Simulation summary

LDA run on InAg (P4/mmm), +1% biaxial strain in the (100) plane finished: calculated band gap = 0.00 eV
GFN1-xTB (tight binding) run on GeSi5N8 (Pm) finished: calculated band gap = 3.91 eV
HSE06 run on Cd2BaP2 (P-3m1), +1.6% biaxial strain in the (0001) plane finished: calculated band gap = 1.09 eV [lab value: unstrained Cd2BaP2 (P-3m1): band gap = 1.46 eV (powder, photoluminescence)]
HSEsol run on Hf2PbSrO6 (P4/mmm) finished: calculated band gap = 4.55 eV
r2SCAN run on SnGeO4 (Pmn2_1), -2.4% biaxial strain in the (001) plane finished: calculated band gap = 1.66 eV
PBE0 run on TiSiO4 (F-43m), at 4 GPa finished: calculated band gap = 6.74 eV
LDA (VWN) run on BiAgBa (P6_3/mmc) finished: calculated band gap = 0.00 eV
HSE06@PBE run on MoWS4, two-dimensional (2D) nanosheet, -2% biaxial strain in its plane finished: calculated band gap = 2.33 eV
r2SCAN+D4 run on Ga4PAs3 (R3m) finished: calculated band gap = 0.89 eV [lab value: Ga4PAs3 (alloy, F-43m): band gap = 1.72 eV (film, photoluminescence)]
LDA (VWN) run on Bi4AsTe4I (C2/m), +3% biaxial strain in the (100) plane, other dimensions held finished: calculated band gap = 0.00 eV
PBE+D3(BJ) run on HfCl4 (P2/c), -1% uniaxial strain along [001] finished: calculated band gap = 3.98 eV
HSE06@PBE run on Zn2HgCd3Te6 (P3m1), at 4.5 GPa finished: calculated band gap = 1.28 eV
HSE06 run on KLaCrO3 (C2), +0.8% biaxial strain in the (001) plane finished: calculated band gap = 2.33 eV
HSE06@PBE run on ZnNa2Se2 (Ibam) finished: calculated band gap = 2.67 eV [lab value: band gap = 2.9 eV (powder, diffuse reflectance)]
vdW-DF-cx run on GaInSc2O6 (P1), P1 order with 50% unlike pairs (remark: doubtful: the cells may differ in a second way, such as a distortion that only some of them made, so their differences needn't come from the stated change) finished: calculated band gap = 2.53 eV
PBEsol run on Nb3TaN4 (C2), +0.75% shear strain between [100] and [001] (remark: doubtful: the k-points may have missed a band edge, or a crossing of bands) finished: calculated band gap = 0.36 eV
AM05 run on NiZr2 (I4/mcm), at 4 GPa finished: calculated band gap = 0.00 eV [lab value: NiZr2 (I4/mcm) at ambient pressure: band gap = 0 eV (a metal, no gap)]
LDA run on CoCuYP2 (I-4m2), -4.5% uniaxial strain along [001] finished: calculated band gap = 0.00 eV
LDA run on Ge2VBiS5 (P3m1), at 3 GPa finished: calculated band gap = 0.00 eV
GLLB-SC run on α-quartz SiO2 (P3221) finished: calculated band gap = 9.87 eV [lab value: band gap = 9.0 eV (quartz, approximate)]
PBEsol run on SnGeSi10 (Cm), -3% biaxial strain in the (100) plane (remark: doubtful: the gap is so narrow that the bands may be crossed or inverted) finished: calculated band gap = 0.12 eV
PBEsol run on delafossite AlCuO2 (R-3m) finished: calculated band gap = 1.87 eV
HSE06@PBE run on W2SSeTe2 (P3m1), +1.5% biaxial strain in the (0001) plane finished: calculated band gap = 0.72 eV
optB88-vdW run on Ta2InBiSe8 (P2), at 2 GPa finished: calculated band gap = 0.00 eV
GW (G₀W₀@PBE) run on Al2GaAs3 (P3m1), +1.6% uniaxial strain along [1-100] finished: calculated band gap = 1.77 eV
HSE06@PBE run on SnZrSr2O6 (C2/m), +0.75% biaxial strain in the (001) plane finished: calculated band gap = 5.48 eV
HSEsol run on OsPAs (Pmn21), at 4 GPa finished: calculated band gap = 1.38 eV
PBE run on elpasolite LaLiCs2Cl6, at 3 GPa finished: calculated band gap = 4.95 eV
HSE06@PBE run on Ge3Si (P-4m2) finished: calculated band gap = 0.72 eV
PBE0@PBE run on InAlGa2O6 (R3), at 4 GPa finished: calculated band gap = 5.22 eV
rev-vdW-DF2 run on SnBrI (P3m1), on the lattice of PbBrI finished: calculated band gap = 1.79 eV
GW (G₀W₀@PBE) run on luzonite Ga3AlAs4 (P-43m), at 4 GPa finished: calculated band gap = 1.71 eV [lab value: Ga0.75Al0.25As (alloy, F-43m): band gap = 1.81 eV (film, 300 K, direct, reflectivity)]